Simulation summary

evGW0@r2SCAN predicts that monoclinic InGaAl2N4 in C2/m, #12 has a calculated largest energy gap near the Fermi level of 3.425 eV and a calculated electronic gap between occupied and empty levels of 3.425 eV.
LDA gives In substituting for Cd in Mg2Cd2ZnTe5 in I-4m2 (10% In) a calculated largest energy gap near the Fermi level of 1.011 eV and a calculated electronic gap between occupied and empty levels of 0.000 eV.
r²SCAN predicts that trigonal SrMnTeO6 in P312, #149 has a calculated largest energy gap near the Fermi level of 2.300 eV and a calculated electronic gap between occupied and empty levels of 2.300 eV.
HSE predicts that Cu substituting for Be in BeSiP2 in I-42d (1 in 16) has a calculated largest energy gap near the Fermi level of 1.647 eV and a calculated electronic gap between occupied and empty levels of 0.000 eV.
evGW0@r2SCAN predicts that alpha-PbO2-type germanium dioxide in Pbcn, #60 has a calculated largest energy gap near the Fermi level of 4.648 eV and a calculated electronic gap between occupied and empty levels of 4.648 eV. Experimentally, GeO2 (rutile, P42/mnm) has an optical gap of 5.35 eV (direct-allowed transition).
TASK predicts that tetragonal ordered PbSe0.5S0.5 in P4/nmm, #129 has a calculated largest energy gap near the Fermi level of 1.443 eV and a calculated electronic gap between occupied and empty levels of 1.443 eV. Measurements on PbSe0.5S0.5 (alloy, Fm-3m) find a band gap of 0.33 eV (300 K).
HSE predicts that the point defect Ga(Cd) (site 6 of 7) in trigonal MgCd7SSe7 in P3m1, #156 (substituted fraction x = 1/21) (remark: doubtful: the k-mesh, or the interpolation on it, may be too coarse) has a calculated largest energy gap near the Fermi level of 0.954 eV.
HSE gives the point defect Rh(Y) in M-yttrium tantalate in C2/c, #15 (substituted fraction x = 1/4) a calculated largest energy gap near the Fermi level of 3.363 eV and a calculated electronic gap between occupied and empty levels of 3.363 eV. When undoped YTaO4 (C2/c) is measured, the band gap is 5.0 eV (transmittance).